DFT results

Li2FeO2 in P-3m1, trigonal was studied in DFT-PBEsol, where its net spin moment equals 0.8 μB/atom.
Within revTPSS, MgCd2SnO4 in P3m1 (remark: doubtful: it includes the strain energy of another functional's geometry) is found to have a heat of formation of -1.3 eV/atom.
Within GW (G₀W₀@PBEsol), CuAlTi2O6 in R3, rhombohedral ((0001)-plane biaxial strain: -2.25%) is found to have a theoretical band gap of 1.9 eV.
Within DFT (LDA), Sr2CoWS6 in Fm-3m, cubic (pressurized to 2 GPa) is found to have a max. atomic spin moment ms of 0.916 Bohr magnetons.
K2HF in P4/mmm, tetragonal was studied in DFT-PBE, where its relative permittivity εr (electronic contribution, averaged over directions) equals 2.349, its orientationally averaged refractive index in the long-wavelength limit equals 1.532 and its Δn (ne − no) equals -0.009.
Within DFT-PBE, TmErCo12P7 in P-6, hexagonal is found to have an atomic volume of 12 Å³ per atom.
In experiments on HgS (red HgS, P3121), the band gap is 2.1 eV. Within DFT-PBE, HgS (mercury sulfide) in P63mc, hexagonal is found to have a theoretical band gap of 0.0 eV.
Within DFT-r2SCAN, Ba3LaTaAl3O12 in Amm2, orthorhombic (remark: doubtful: it includes the strain energy of another functional's geometry) is found to have a heat of formation of -3.2 eV/atom.
Ni4GeSi in Pmn21 (+2% uniaxial strain along [010]) was studied in PET-MAD-S 1.6 (machine-learned potential), where its E(ε) − E(0) equals 1.252 meV/atom and its uniaxial stress (+ tensile, − compressive) equals 1.762 GPa.
Experiment gives unstrained AlSb (F-43m) a highest zone-centre phonon of 319 cm⁻¹ (infrared reststrahlen reflectivity). AlSb in F-43m (-0.8% uniaxial strain along [110]) was studied in DFT-PBE (remark: without LO-TO splitting), where its highest-frequency Γ mode without LO–TO splitting equals 307 1/cm.
GaSn in I-4m2, tetragonal was studied in PET-MAD-S 1.6 (machine-learned potential) (remark: without LO-TO splitting), where its highest-frequency Γ mode without LO–TO splitting equals 152 1/cm.
Within HSE06@PBE, Mg3Cd3SeTe5 in P3m1 (+1.5% shear strain between [11-20] and [1-100]) is found to have a theoretical Eg (direct) of 1.810 eV.
Within rev-vdW-DF2, Sn2Si4C3Ge3 in P3m1, trigonal ((0001)-plane biaxial strain: +1.2%) (remark: doubtful) is found to have a mean biaxial stress (tension positive) of 1.959 GPa.
Within DFT-r2SCAN, InY6Li in P-6m2, hexagonal is found to have a density of electronic states g(E) within roughly 0.2 eV on either side of the Fermi level of 1.233 states/eV per atom.
Within DFT-PBEsol, In2AlAs3 in Pm, monoclinic (+1.2% uniaxial deformation along [100]) is found to have an E(ε) − E(0) of 0.943 meV/atom and a uniaxial stress (+ tensile, − compressive) of 0.969 GPa.
ZrTiSe4 in P-4m2, tetragonal (pressurized to 3 GPa) was studied in RPBE (remark: doubtful), where its density of electronic states g(E) within roughly 0.2 eV on either side of the Fermi level equals 0.098 states/eV per atom.